DFT results

formula  space group  system  functional  remark  result  observed
NiTi  P21/m  (100) surface, 5.6 Å film  MGGAC  -  density of states within about 0.2 eV of the Fermi level 0.924 states/eV per atom  -
monoclinic C₃N₆Sc₂  C2/m  neutral V(N) (site 1 of 3), supercell of 33 atoms  WC  -  calculated widest gap near the Fermi level 1.899 eV; calculated gap between filled and empty levels 0.000 eV  -
Y2RhPd  P4/mmm  Li substituting for Pd, 1 in 8  PBEsol+DMFT  -  largest lasting moment of a d shell in the paramagnet 0.073 μB; largest instantaneous moment of a d shell 1.187 μB  -
Sr2P  Fd-3m  (001) surface, 12.5 Å film  r²SCAN  -  calculated band gap 0.00 eV  -
MnCu3Al6  P3m1  Ni substituting for Al (site 3 of 6), 1 in 24  HSE06  -  density of states within about 0.4 eV of the Fermi level 0.261 states/eV per atom; spin polarisation near the Fermi level -29.54 %; net spin moment of the cell 12.41 μB; largest spin moment on one atom 3.690 μB  -
tetragonal FrLiO₄W  I4̄  -  HSE06  -  calculated widest gap near the Fermi level 5.972 eV; calculated gap between filled and empty levels 5.972 eV  -
Ag₄Cu₅  -  slab model of the (001) surface, around 12 Å thick, {531} surface in the parent cubic setting  optB88-vdW  -  density of states within about 0.2 eV of the Fermi level 0.290 states/eV per atom  -
tetragonal CdO₆SnW  P4₂nm  (100)-oriented surface, 7.3 Å thick layer  r²SCAN  -  calculated band gap 2.55 eV  -
In3Al3P5As  P1  -  LDA  -  calculated widest gap near the Fermi level 1.292 eV; calculated gap between filled and empty levels 1.292 eV  -
monoclinic BiKSSe  Cm  -  LDA  doubtful: it includes the strain energy of another functional's geometry  energy of formation -0.85 eV/atom  -
hexagonal BCNa  P6₃/mmc  Sr(Na), x_Sr = 7.14%  mTASK  doubtful  net spin moment of the cell 0.125 μB; largest spin moment on one atom 0.016 μB  -
tetragonal Cu₂NiTi  P4/nmm  -  r²SCAN  -  calculated band gap 0.00 eV  -
tetragonal BaMnNiP₂  I4̄m2  -  r²SCAN  -  density of states within about 0.4 eV of the Fermi level 0.518 states/eV per atom  -
Pt2Si  I4/mmm  -  r²SCAN  -  volume 15.4 Å³/atom  volume = 15.49 Å³/atom (diffraction)
tetragonal CuLaNiSi₂  I4̄m2  -  HISS  -  density of states within about 0.2 eV of the Fermi level 0.305 states/eV per atom  -
tetragonal AgSn₄  P4/nbm  -  PBEsol  without LO-TO splitting  top optical phonon 135 cm-1  -
VAu3  I4/mmm  -  PBEsol+DMFT  -  largest lasting moment of a d shell in the paramagnet 3.034 μB; largest instantaneous moment of a d shell 3.271 μB  -
stannite-type Cu₂HgSnTe₄  -  Lu(Sn), 1/4 substitution  r²SCAN  -  substitution energy -2.02 eV  -
rhombohedral LaMgPd₂  R3̄m  (101̄0)-oriented surface, 7.8 Å thick layer  r²SCAN  -  density of states within about 0.2 eV of the Fermi level 0.457 states/eV per atom  -
hexagonal manganese dibromide  P6₃mc  -  LDA  -  calculated band gap 1.04 eV  MnBr2 (P-3m1): band gap = 4.4 eV (film, 1 layer, 1.7 K, scanning tunnelling spectroscopy)
tetragonal nickel disilicide  I4/mmm  neutral V(Si), 24-atom supercell at -0.75% equibiaxial strain parallel to (001), Ni-rich growth conditions  LDA  doubtful: it includes the strain energy of another functional's geometry  defect formation energy 0.57 eV  -
tetragonal AuCu₂  I4/mmm  (110)-oriented surface, 10.8 Å thick layer  WC  doubtful: it includes the strain energy of another functional's geometry  surface energy 1.58 J/m2  -
monoclinic Cd₃Cl₃P  Pm  As(P), 1/4 substitution  r²SCAN  -  substitution energy 0.02 eV  -
tetragonal Ag₂Ca₃Zn  P4/mmm  (101)-oriented surface, 13.8 Å thick layer  HSE06  -  work function 3.09 eV  -